DFT results

WHfS2Te2 (P-6m2) / hybrid DFT (HSE06) / computed electronic band gap: 0.0 eV
M'-LuO4Ta (P2/c) / mBJ / computed electronic band gap: 5.3 eV
Sn (Fm-3m), ε_[111] = -1.2%, uniaxial / PW91 / computed electronic band gap: 0.0 eV; vs expt.: unstrained Sn (α, Fd-3m): band gap = 0.0 eV (300 K)
ordered Cd3Sb1.5As0.5 (R-3m) / DFT (r2SCAN) / computed electronic band gap: 0.0 eV
PbSc2ZrO6 (R32), at 16 GPa / HSEsol / computed electronic band gap: 3.0 eV
ordered Mg0.5Zn0.5O (P4mm), [001] axis strained by +1.5%, remaining dimensions unchanged / HSE06@PBE / computed electronic band gap: 3.6 eV; vs expt.: Mg0.5Zn0.5O (alloy): band gap = 4.5 eV (film)
KLiH2O2 (Amm2), at 6 GPa / HSE06@PBE / computed electronic band gap: 5.3 eV
CaCdF4 (P4/mmm), +1.6% biaxial strain in the (100) plane / DFT (PBE) / computed electronic band gap: 4.0 eV
SnPbO3 (Amm2), on the lattice of SnGeO3 / B3LYP / computed electronic band gap: 3.5 eV; vs expt.: unstrained SnPbO3 (Fd-3m): band gap = 2.8 eV (powder, UV-vis diffuse reflectance)
cubic perovskite BaO3Ti, ε_[110] = -3.6%, uniaxial / DFT (r2SCAN) / computed electronic band gap: 2.0 eV; vs expt.: unstrained BaO3Ti (Pm-3m): band gap = 3.41 eV (thermal gap from high-temperature equilibrium conductivity (above 600 C), conductivity minimum vs PO2)
BrFeNiP, atomically thin sheet / DFT (PBE) / computed electronic band gap: 0.0 eV
ordered Ge0.625Si0.375 (P3m1) / HSE03 / computed electronic band gap: 0.8 eV
cubic O3SrTi, under 5 GPa / hybrid DFT (HSE06) / computed electronic band gap: 3.4 eV; vs expt.: O3SrTi (cubic perovskite, Pm-3m) at ambient pressure: band gap = 3.2 eV
Bi2PbTe4 (I-4m2), under 6 GPa / DFT (r2SCAN) / computed electronic band gap: 0.0 eV; vs expt.: Bi2PbTe4 (phase not stated) at ambient pressure: band gap = 0.2 eV (approximate)
BiTeCl (P63mc) / PBE+D3(BJ) / computed electronic band gap: 1.2 eV; vs expt.: band gap = 0.7 eV (polar hexagonal layered, optical spectroscopy)
O6SeSn3 (P-1) / DFT (LDA) / computed electronic band gap: 1.5 eV
ordered Sc0.5Al0.5N (P3m1) / DFT (r2SCAN) / computed electronic band gap: 3.6 eV
CdI2-type Se2Sn, under 2 GPa / GW (G₀W₀@PBE) / computed electronic band gap: 0.6 eV; vs expt.: Se2Sn (P-3m1): band gap = 1.03 eV (n-type)
ordered Sr0.5Ca1.5ZnN2 (Amm2), (001) in-plane biaxial strain of +1.5%, no out-of-plane cell relaxation / DFT (r2SCAN) / computed electronic band gap: 1.1 eV
Ca2ZrTiO6 (Fm-3m) / RPBE / computed electronic band gap: 2.5 eV
LiNbO3 (C2/m), ε_[010] = +0.8%, uniaxial / HSE06@PBE / computed electronic band gap: 5.6 eV; vs expt.: unstrained LiNbO3 (R3c): band gap = 4.0 eV (approximate)
AuScTe2 (P-6m2), under 2 GPa / DFT (LDA) / computed electronic band gap: 0.0 eV
Hg2MnTe3 (Cm) / DFT (PBE) (remark: doubtful: the gap is so narrow that the bands may be crossed or inverted) / computed electronic band gap: 0.1 eV
AgCuNiSn (R3m), at 10 GPa / DFT (r2SCAN) / computed electronic band gap: 0.0 eV